DFT results

formula & symmetry & case & functional & volume [Å^3/atom] & observed \\
\hline
Li2ZnSnS4 & I-42m & - & PBEsol & 20.8 & - \\
Zr2HgI2Br2 & C2/m & - & PBEsol & 31.4 & - \\
Ruddlesden-Popper Ba$_2$ZrO$_4$ & - & (001) in-plane biaxial strain of -1.5% & r2SCAN & 16.6 & unstrained Ba2ZrO4 (I4/mmm): volume = 17.16 Å³/atom (diffraction) \\
tetragonal Hf$_2$WAg & #123 & - & PET-MAD-S 1.6 (machine-learned potential) & 19.0 & - \\
TaMoB2 & Amm2 & - & PET-OMAD-S (machine-learned potential) & 10.6 & - \\
hexagonal SrLiSb & #187 & - & PBEsol & 27.8 & SrLiSb (Pnma): volume = 27.29 Å³/atom (diffraction) \\
tetragonal Zr$_2$PtSi$_2$ & #127 & - & rSCAN & 16.8 & - \\
tetragonal Mg$_2$SiGeSb$_4$ & #82 & - & PET-OMat-S (machine-learned potential) & 31.8 & - \\
ZnMoF6 & R-3 & - & HSE06 & 14.4 & - \\
rhombohedral Ir$_3$Pd & #166 & - & PBEsol & 14.2 & - \\
rhombohedral GeSiC$_2$ & #160 & under 10 GPa & r2SCAN+D3(BJ) & 11.0 & - \\
orthorhombic Mg$_2$SiO$_4$ & #36 & (001) in-plane biaxial strain of +1.2% & r2SCAN & 8.8 & unstrained Mg2SiO4 (Pnma): volume = 10.36 Å³/atom (295 K, diffraction) \\